DFT results

crystal, space group, case, theory, remark, result, observed
La2PbSnO6, R-3, -1% biaxial strain in the (0001) plane, DFT-PBEsol, -, strain normal to the (0001) plane 0.802 %, -
monoclinic Nb₆As₅P, "C2, #5", -, PET-OMAD-S (machine-learned potential), -, lowest optical phonon at the zone centre (negative if imaginary) 105.0 cm⁻¹, -
orthorhombic NaLaSn₂O₆, "Imm2, #44", -, DFT-PBEsol, -, volume 12.9 Å³ per atom, -
rhombohedral manganese sulfide, "R3̄m, #166", +1.6% strain applied along the [0001] axis, WC, -, net magnetic moment 0.00 μB per atom, -
rhombohedral ordered Mg₀.₅Zn₀.₅SiO₃, "R3, #146", -, rigid-ion Morse (force field), -, volume 9.2 Å³ per atom, -
cubic cobalt monogermanide, "Pm3̄m, #221", -, DFT-HSE06, -, largest spin moment on one atom 1.184 μB, -
trigonal BeCd₃S₂Se₂, "P3m1, #156", (112̄0)-plane biaxial strain: +1%, DFT-PBE, -, hole mass (harmonic mean over directions) 0.363 m_e, -
nickel chloride, -, "atomically thin sheet, ε_biax = -1.2% in plane", DFT-PBEsol, -, ionization potential 6.25 eV, -
trigonal ordered InAs₀.₅Sb₀.₅, "P3m1, #156", -, WC, -, lowest optical phonon at the zone centre (negative if imaginary) 31.81 cm⁻¹, -
Al2GaAs3, Imm2, -, MS2, doubtful: it includes the strain energy of another functional's geometry, formation energy -0.51 eV per atom, -
tetragonal BeCdZn₆S₈, "P4̄2m, #111", -, DFT-PBE, -, volume 20.0 Å³ per atom, -
tetragonal ordered PbS₀.₂Te₀.₈, "I4/mmm, #139", -, DFT-HSE06, -, theoretical smallest direct gap 0.886 eV, -
Ta2O5, Pmmn, -1% biaxial strain in the (001) plane, DFT-PBE, -, "energy relative to the unstrained cell 4.453 meV/atom; mean in-plane stress, positive in tension -4.807 GPa", -
monoclinic ordered Ga₀.₇₅Al₀.₂₅N, "C2/m, #12", constrained to the Sc₃AlN₄ lattice, GLLB-SC, -, mean electron effective mass 0.27 electron masses, -
trigonal ordered PbZnS₁.₅Te₀.₅, "P3m1, #156", -, DFT-HSE06, -, theoretical band gap 1.43 eV, -
wurtzite InN, P63mc, -, DFT-PBEsol, -, shear modulus (Hill average) 53.32 GPa; Young's modulus (Hill average) 141.3 GPa; elastic constant C11 213.2 GPa; elastic constant C12 107.2 GPa; elastic constant C13 88.03 GPa; elastic constant C33 222.4 GPa, "C12 104 GPa (298 K); InN (P63mc): C11 225 GPa (film, grazing-incidence inelastic x-ray scattering), C13 108 GPa (film, grazing-incidence inelastic x-ray scattering), C33 265 GPa (film, grazing-incidence inelastic x-ray scattering)"